First-principles data

According to r2SCAN's gap plus its shift to 300 K, by r2SCAN's harmonic phonons, and in part a learned potential's expansion of a structure that it relaxed and DFT didn't, LaPO4 in P2_1/c (with r2SCAN cell and atomic positions) has a theoretical band gap of 4.19 eV. In experiments on it, the band gap is 8.7 eV.

According to CAM-B3LYP, alpha-Cd3P2 in P42/nmc (on the r2SCAN structure) has a theoretical band gap of 2.94 eV. Measurements on it find a band gap of 0.55 eV (tetragonal).

At the r2SCANh level, K2FeGe3Se8 in P21 (on the r2SCAN+rVV10 structure) shows a theoretical band gap of 1.72 eV. When it is measured, the band gap is 1.95 eV (monoclinic).

At the G0W0 from HSE06 level, AuTeI in P2_1/c (based on the r²SCAN-rVV10 crystal structure) shows a theoretical band gap of 1.66 eV. When it is measured, the optical gap is 0.9 eV (approximate value, spectral reflectance).

At the DFT-HSE06 level, β-GeS2 in P21/c shows a theoretical band gap of 3.54 eV. In the lab, GeS2 (amorphous) shows an optical gap of 3.07 eV.

At the r2SCANh level, BiSbTeSe2 in R3m shows a theoretical band gap of 1.04 eV. In the lab, BiSbTeSe2 (tetradymite solid solution, R-3m) shows a band gap of 0.3 eV (77 K, scanning tunneling spectroscopy).

At the G0W0 from HSE06 level, cubic SnTe (with r2SCAN cell and atomic positions) shows a theoretical band gap of 0.33 eV. As measured, SnTe (Fm-3m) has a band gap of 0.3 eV (NaCl type).

At the HISS level, VMoO5 in P4/n (on the r2SCAN+U+rVV10 structure) shows a theoretical band gap of 4.35 eV. In the lab, it shows a band gap of 1.6 eV (photoacoustic spectroscopy).

According to CAM-B3LYP, LiSrBO3 in P2_1/c (with r2SCAN cell and atomic positions) has a theoretical band gap of 9.46 eV. Experiment gives LiSrBO3 (P21/c) an optical gap of 5.81 eV (powder, Gd-doped phosphor study, sol-gel, diffuse reflectance).

According to evGW0, MgS in F-43m (with r2SCAN cell and atomic positions) has a theoretical band gap of 5.77 eV.

At the PBE+D3 level, NdFeO3 in Pnma (remark: 4f levels left out) shows a theoretical band gap of 0.60 eV. As measured, NdFeO3 (Pnma) has an optical gap of 2.06 eV (orthorhombic).

According to rVV10, TaCl4 in C2/m has a theoretical band gap of 1.04 eV.